CSiO4 in No. 164 by PBE → volume per atom 14 Å3/atom
Cr3Si in Pm-3n, -2.4% biaxial strain in the (111) plane by PBE → volume per atom 11 Å3/atom [lab value: unstrained Cr3Si (Pm-3n): volume = 11.81 Å³/atom (diffraction)]
AgAl in No. 166 by EAM (force field) (remark: doubtful: it relaxed to a cell whose proportions differ from the given one's by over 8%) → volume per atom 17 Å3/atom
NaSbS2 in No. 166 by MACE-MPA-0 (machine-learned potential) → volume per atom 24 Å3/atom [lab value: NaSbS2 (P-1): volume = 23.95 Å³/atom (diffraction)]
Cu4SbAs in P4mm, -1% uniaxial strain along [100] by PET-OMAD-S (machine-learned potential) → volume per atom 15 Å3/atom
Y4N3F3 in No. 5 by PBE → volume per atom 16 Å3/atom
V3Ti3C2N4 in No. 12, (001) in-plane biaxial strain of -1.2% by GFN1-xTB (tight binding) → volume per atom 8 Å3/atom
AlBaBO3F2 in No. 190, ε_[0001] = -0.75%, uniaxial by r2SCAN → volume per atom 12 Å3/atom [lab value: unstrained AlBaBO3F2 (P63/m): volume = 12.12 Å³/atom (diffraction)]
rock salt ScSb by r2SCAN+rVV10 → volume per atom 25 Å3/atom [lab value: volume = 24.87 Å³/atom (diffraction)]
HfCaSc2O6 in No. 148, at p = 3 GPa by PBEsol → volume per atom 13 Å3/atom
GaInY2O6 in No. 146, at p = 8 GPa by LAK → volume per atom 13 Å3/atom
Zr2CN in P4/mmm by r2SCAN → volume per atom 13 Å3/atom
GaB2N2As in No. 156 by PBEsol → volume per atom 10 Å3/atom
RuCoTiSi6 in I4mm by PBE → volume per atom 15 Å3/atom
CuPt-ordered Ga0.5Al0.5As in No. 160 by PBEsol → volume per atom 23 Å3/atom
Zn2ZrTiO6 in C2/m, +1% biaxial strain in the (001) plane by PBE → volume per atom 13 Å3/atom